Task: estimate the RS-DDH result for BaSrMgB2S6 in Cm.
Answer: calculated energy band gap 3.1 eV

Q: What does DD-PBE0 give for LiCdSeCl in R3m, no. 160?
A: The calculated energy band gap is 3.0 eV.

Q: What does r²SCAN give for BaSrPtBr in P21/m, no. 11?
A: The calculated energy band gap is 0.0 eV.

Q: What does DSH give for LiIrSe2 in R-3m, no. 166 (using the LiIrS2 cell parameters)?
A: The calculated energy band gap is 1.5 eV.

Task: estimate the HSE06 result for Ga7Sn3 in C2/m, no. 12.
Answer: calculated energy band gap 0.0 eV

Task: estimate the RS-DDH result for GaAl2BP4 in Pmm2, no. 25.
Answer: calculated energy band gap 1.6 eV

Task: estimate the HSE06 result for PtCoNi2Si2 in P4mm, no. 99 (using the PtPdNi2Si2 cell parameters).
Answer: calculated energy band gap 0.0 eV

Q: What does HSE06 give for PbHgS2 in Pmc21, no. 26?
A: The calculated energy band gap is 2.0 eV.

Q: What does PBEsol give for hexagonal LiO in P63/mmc, no. 194?
A: The calculated energy band gap is 2.2 eV.
Experiment gives LiO (P63/mmc) an optical gap of 3.0 eV (powder, 295 K, UV/Vis diffuse reflectance).

Q: What does r²SCAN give for Li2TiF6 in P-31m (+1.12% shear strain between [0001] and [1-100])?
A: The calculated energy band gap is 5.2 eV.

Task: estimate the LDA result for K2MoO2S2 in C2/c.
Answer: calculated energy band gap 2.1 eV

Task: estimate the vdW-DF-cx result for GeZr2S3Se3 in P3m1, no. 156 (+1.5% (10-10) biaxial strain).
Answer: calculated energy band gap 0.0 eV

Q: What does HSE06 give for Sr2Ag2PAs in P-6m2, no. 187?
A: The calculated energy band gap is 0.6 eV.

Task: estimate the HSE06 result for zinc-blende GaSb in F-43m, no. 216 (shear strain of +2.4% between the [001] and [110] directions).
Answer: calculated energy band gap 0.7 eV
Experimentally, unstrained GaSb (zincblende, F-43m) has a band gap of 0.81 eV (4 K).

Q: What does DD-RSH-CAM give for YTeH in P-6m2, no. 187 (-2.4% axial strain in the [0001] direction)?
A: The calculated energy band gap is 1.9 eV.

Q: What does PBEsol give for Pd2In3 in P-3m1, no. 164 (+1.2% axial strain in the [0001] direction)?
A: The calculated energy band gap is 0.0 eV.